First-principles data

Sc2O2Se (I4/mmm), at 9 GPa / WC / atomic volume: 13 Å3/atom
Cu2CdSnO4 (P312), +1% biaxial strain in the (10-10) plane / LDA / electronic density of states near the Fermi level (within about 0.4 eV): 0.186 states/eV per atom
aluminum niobate (Pbcn, no. 60) / PBE0 / theoretical direct band gap: 5.106 eV
cubic perovskite CsCaCl3 (Pm-3m), +1.5% biaxial strain in the (110) plane / r2SCAN+rVV10 / atomic volume: 31 Å3/atom
VHfZrNbO8 (I-4) / LDA / total magnetic moment per atom: 0.2 μB per atom
B2PAs (P-4m2, no. 115) / PBEsol / B_0: 155 GPa
TaK2SbO6 (P4/mmm, no. 123) / LDA / E_f: -2.5 eV atom⁻¹
SnTiS3Se (P3m1, no. 156), +2.4% biaxial strain in the (0001) plane / MACE-MPA-0+D3(BJ) (machine-learned potential) / lowest zone-center optical phonon frequency (negative if imaginary): 28.25 cm-1
TiVMnFe (P4mm), at 10 GPa / WC / ⟨v_F⟩: 3.758 10⁵ m/s
rock-salt cesium fluoride (Fm-3m, no. 225) / PBEsol / theoretical bandgap: 5.1 eV [observed: band gap = 9.9 eV]
ScBP2 (P-3m1, no. 164) / r2SCAN+SOC / electronic density of states near the Fermi level (within about 0.2 eV): 0.239 states/eV per atom
RuAl (P-6m2), on the lattice of CoAl / PBE / electronic density of states near the Fermi level (within about 0.2 eV): 0.519 states/eV per atom / ⟨v_F⟩: 6.261 10⁵ m/s
antimony telluride (R-3m, no. 166), -2% biaxial strain in the (0001) plane / HSE06 / theoretical bandgap: 0.0 eV [observed: unstrained Sb2Te3 (R-3m): band gap = 0.28 eV]
Ge5C7 (Cm, no. 8) / PET-OMat-S (machine-learned potential) / atomic volume: 13 Å3/atom
zinc-blende germanium carbide, -2.25% biaxial strain in the (110) plane / LDA / harmonic average of the effective mass of holes over crystal directions: 0.413 m₀ / elastic strain energy: 19.91 meV per atom / avg. in-plane stress (+ = tension): -11.77 GPa
VBiSe4 (P-6m2, no. 187), +1% biaxial strain in the (0001) plane / PBE+D3(BJ) / electronic density of states near the Fermi level (within about 0.2 eV): 0.543 states/eV per atom / near-E_F spin polarization: 0.42 % / max. atomic spin moment m_s: 1.002 Bohr magnetons / elastic strain energy: 1.247 meV per atom / avg. in-plane stress (+ = tension): 0.810 GPa
ZnHgSSe (P3m1, no. 156) / PBEsol / lowest zone-center optical phonon frequency (negative if imaginary): 16.89 cm-1
NbTaO5 (Pmm2, no. 25), +2% biaxial strain in the (001) plane, other dimensions held / PBEsol / electron effective mass m*: 0.54 m₀
aluminum phosphate (I-4, no. 82) / PBE+D3(BJ) / Hill-averaged shear modulus G_H: 22.10 GPa / VRH-averaged elastic modulus E: 50.03 GPa / single-crystal elastic constant C11: 62.84 GPa / single-crystal elastic constant C12: -21.29 GPa / single-crystal elastic constant C13: 18.17 GPa [observed: AlPO4 (berlinite, P3121): shear modulus = 33 GPa (298 K, isotropic average, constant electric field)]
LiC12, 2D sheet / LDA / E_vac − E_F: 3.7 eV
Sc4YN5 (Immm, no. 71) / PBEsol / atomic volume: 12 Å3/atom
HgMnPb2O4 (P4/mmm, no. 123), at 7.5 GPa / RPBE / max. atomic spin moment m_s: 2.455 Bohr magnetons
HfTi2CN2 (P3m1, no. 156), +1% uniaxial strain along [0001] / PET-OMAD-S (machine-learned potential) / atomic volume: 10 Å3/atom
WZrCo2O8 (Amm2, no. 38) / PBE (remark: not the ground state) / atomic volume: 14 Å3/atom